yttrium aluminum garnet (Y₃Al₅O₁₂); B3LYP (remark: without LO-TO splitting); top zone-centre optical mode 857 cm⁻¹ [expt.: highest zone-centre phonon 857 cm⁻¹ (garnet, powder, 300 K, Raman spectroscopy)]
Ta₂AlC MAX phase (P6₃/mmc); DFT (r2SCAN) (remark: without LO-TO splitting); top zone-centre optical mode 667 cm⁻¹
rubidium iron molybdate (P3̄m1); r2SCAN+U (remark: without LO-TO splitting); top zone-centre optical mode 984 cm⁻¹
Li2GeO3 (Cmc21); revPBE (remark: without LO-TO splitting); top zone-centre optical mode 753 cm⁻¹
rock-salt potassium fluoride; r2SCANh (remark: without LO-TO splitting); top zone-centre optical mode 195 cm⁻¹ [expt.: highest zone-centre phonon 185.8 cm⁻¹]
spinel silver orthomolybdate; rVV10 (remark: without LO-TO splitting); top zone-centre optical mode 812 cm⁻¹ [expt.: highest zone-centre phonon 872 cm⁻¹ (powder, 295 K, micro-Raman)]
tetragonal bismuthyl bromide (P4/nmm); HSEsol (remark: without LO-TO splitting); top zone-centre optical mode 495 cm⁻¹
1T-titanium(IV) selenide; revTPSS (remark: without LO-TO splitting); top zone-centre optical mode 301 cm⁻¹
Ruddlesden-Popper distrontium titanate; PET-OMAD, harmonic, on a structure that the potential relaxed and DFT didn't (remark: without LO-TO splitting); top zone-centre optical mode 543 cm⁻¹ [expt.: highest zone-centre phonon 578 cm⁻¹ (powder, Raman)]
3C-carborundum (F4̄3m); B3LYP (remark: without LO-TO splitting); top zone-centre optical mode 793 cm⁻¹ [expt.: highest zone-centre phonon 797.5 cm⁻¹ (3C (zinc blende), 292 K, FTIR reflectance)]
lanthanum orthovanadate (P2₁/c); PET-OMat, harmonic, on a structure that the potential relaxed and DFT didn't (remark: without LO-TO splitting); top zone-centre optical mode 863 cm⁻¹ [expt.: highest zone-centre phonon 882 cm⁻¹ (single crystal, polarized Raman)]
indium monoantimonide; SCAN (remark: without LO-TO splitting); top zone-centre optical mode 174 cm⁻¹ [expt.: highest zone-centre phonon 184.8 cm⁻¹]
sodium nitrite (Imm2); PBEsol, harmonic, on the crystal relaxed again in that (remark: without LO-TO splitting); top zone-centre optical mode 1341 cm⁻¹ [expt.: highest zone-centre phonon 1327 cm⁻¹ (powder, Raman)]
C (Fd-3m); PBE0 (remark: without LO-TO splitting); top zone-centre optical mode 1375 cm⁻¹ [expt.: highest zone-centre phonon 1332 cm⁻¹ (diamond, single crystal, T2g, Raman)]
palmierite-type barium orthovanadate; optB88-vdW (remark: without LO-TO splitting); top zone-centre optical mode 846 cm⁻¹
NiWO4 (P2/c); revTPSS (remark: without LO-TO splitting); top zone-centre optical mode 841 cm⁻¹ [expt.: highest zone-centre phonon 892 cm⁻¹ (monoclinic wolframite, single crystal, 300 K, polarized Raman scattering)]
β-triniobium octabromide; vdW-DF3-opt2 (remark: without LO-TO splitting); top zone-centre optical mode 305 cm⁻¹ [expt.: highest zone-centre phonon 310 cm⁻¹ (300 K, polarized Raman scattering)]
delafossite CuFeO2 (R-3m); rev-vdW-DF2 (remark: without LO-TO splitting); top zone-centre optical mode 668 cm⁻¹ [expt.: highest zone-centre phonon 692 cm⁻¹ (delafossite 3R rhombohedral, single crystal, 300 K, polarized micro-Raman)]
zinc chromite (Fd3̄m); LAK (remark: without LO-TO splitting); top zone-centre optical mode 676 cm⁻¹ [expt.: highest zone-centre phonon 688 cm⁻¹ (cubic spinel, single crystal, 300 K, Raman scattering)]
dimagnesium silicide (Fm3̄m); rVV10 (remark: without LO-TO splitting); top zone-centre optical mode 266 cm⁻¹ [expt.: highest zone-centre phonon 266.9 cm⁻¹ (300 K, infrared-active TO mode)]
rock-salt indium(II) telluride; DFT-PBE (remark: without LO-TO splitting); top zone-centre optical mode 77 cm⁻¹
KLuW2O8 (C2/c); PBE+D3 (remark: without LO-TO splitting); top zone-centre optical mode 913 cm⁻¹
spinel zinc gallium oxide; r2SCANh (remark: without LO-TO splitting); top zone-centre optical mode 725 cm⁻¹ [expt.: highest zone-centre phonon 706 cm⁻¹ (powder, Raman)]
B1 cadmium monoxide; LAK (remark: without LO-TO splitting); top zone-centre optical mode 245 cm⁻¹ [expt.: highest zone-centre phonon 262 cm⁻¹ (rocksalt, infrared measurements)]